## monoclinic Sr2Pd6Bi [C2/m]
r2SCAN meta-GGA results
imaginary part of the interband dielectric function at 3 eV: 9.0
imaginary part of the interband dielectric function at 5 eV: 5.4

## monoclinic LiCaNp2O8 [C2/m]
r2SCAN meta-GGA results
local magnetic moment on Np: 0.46 Bohr magnetons

## V3Cr2Ga2 [C2/m]
r2SCAN meta-GGA results
number of 4p electrons per gallium atom in filled states: 2.6
occupied Ga 4p band centre relative to EF: -3.04 eV

## tetragonal Rh4CuZn3 [I4/mmm]
r2SCAN meta-GGA results
ΔEf: -0.3 eV per atom

## tavorite-type LiV(PO4)F
r²SCAN+U results
CBM effective mass: 6.30 m0

## monoclinic AcH2F6 [C2/m]
r2SCAN meta-GGA results
electron mass parallel to the b-axis: 16 m0
electron effective mass at 24° from the normal to the ab plane: 32 m0
electron mass 5° off the [10−1] direction: 41 m0

## monoclinic ZnGa5Al6 [C2/m]
r2SCAN meta-GGA results
imaginary part of the interband dielectric function at 3 eV: 5.2
imaginary part of the interband dielectric function at 5 eV: 1.0

## tetragonal C20H20AgF6N4Sb [I-4]
HSE06 hybrid DFT results
calculated direct band gap: 4.07 eV
calculated band gap including spin-orbit coupling: 4.03 eV
calculated min. direct gap (incl. SOC): 4.03 eV

## orthorhombic BaEuAu2 [Pmn21]
r2SCAN meta-GGA results
average Bader volume of Ba: 29.1 Å³
average Bader volume of Eu: 22.6 Å³
average Bader volume of Au: 34.5 Å³

## monoclinic K3Ce2AcS6 [C2/m]
r²SCAN+rVV10 results
magnetic moment per atom: 0.0 μ_B/atom

## monoclinic LiSn2F5 [Cc]
r2SCAN meta-GGA results
CBM effective mass: 0.74 m0

## rhombohedral Sc6O2N [R-3]
r2SCAN meta-GGA results
shear modulus G: 69.9 GPa
modulus of elasticity in tension: 173 GPa
Poisson's coefficient ν: 0.23
mass density: 3.68 g/cm^3
K: 108 GPa
Ranganathan–Ostoja-Starzewski anisotropy index: 0.19

## tetragonal NiRuIrPt [P4mm]
r2SCAN meta-GGA results
average Bader charge of Ni: 0.30 e
average Bader charge of Ru: 0.35 e
average Bader charge of Ir: -0.26 e
average Bader charge of Pt: -0.39 e

## trigonal U2AsN2 [P-3m1]
r2SCAN meta-GGA results
N quadrupolar coupling constant CQ (absolute value): 0.043 MHz
highest nuclear quadrupole resonance frequency of nitrogen: 0.032 MHz

## rhombohedral RaTl2Po2 [R-3m]
r²SCAN shifted to the HSE06 gap + SOC results
no(589 nm): 3.99
refractive index nc at 589 nm: 4.05

## tetragonal FeGa2S4 [I-42m]
r2SCAN meta-GGA results
V/N: 21 Å³ per atom
experiment: FeGa2S4 (P-3m1): volume 19.91 Å³/atom (diffraction)

## triclinic ordered SrZr0.75Ti0.25O3 [P-1]
r2SCAN meta-GGA results
average Bader charge of Sr: 1.62 e
average Bader charge of Zr: 2.64 e
average Bader charge of Ti: 2.36 e
average Bader charge of O: -1.40 e

## CePt2Sn [P63/mmc]
r2SCAN meta-GGA results
average Bader charge of Ce: 1.66 e
average Bader charge of Pt: -1.11 e
average Bader charge of Sn: 0.56 e

## tetragonal SrLaMgNbO6 [I-4]
r2SCAN meta-GGA results
La quadrupolar coupling constant CQ (absolute value): 93.5 MHz
highest nuclear quadrupole resonance frequency of lanthanum: 20.0 MHz
Vzz at the Mg nucleus: -0.33 ×10²¹ V/m²
asymmetry parameter η of the Mg EFG tensor: 0.00
Mg quadrupolar coupling constant CQ (absolute value): 1.60 MHz
highest nuclear quadrupole resonance frequency of magnesium: 0.479 MHz

## švenekite (CaH4As2O8)
r2SCAN meta-GGA results
average Bader volume of Ca: 12.1 Å³
average Bader volume of H: 1.5 Å³
average Bader volume of As: 7.8 Å³
average Bader volume of O: 16.2 Å³

## orthorhombic AgAu2PS4 [I222]
r²SCAN+rVV10 results
hole mass along the b-axis: 0.27 m0
c-axis hole mass mh,c: 0.65 m0
hole eff. mass (a direction): 1.1 m0

## tetragonal FeAl2S4 [I-42m]
r2SCAN meta-GGA results
ΔEf: -1.1 eV per atom

## orthorhombic TiAuB [Cmcm]
r2SCAN meta-GGA results
remark: metallic, and in good metals electrons carry most of the heat
K/G: 1.74
longitudinal sound velocity vL: 5.59 km s⁻¹
vt: 3.19 km s⁻¹
mean sound speed: 3.54 km s⁻¹
θD: 453 K
minimal lattice thermal conductivity (k_min): 1.2 W/(m·K)

## monoclinic Ti4V3Mo4 [C2/m]
r2SCAN meta-GGA results
ρλ along the worst axis: 25.3 ×10⁻¹⁶ Ω m²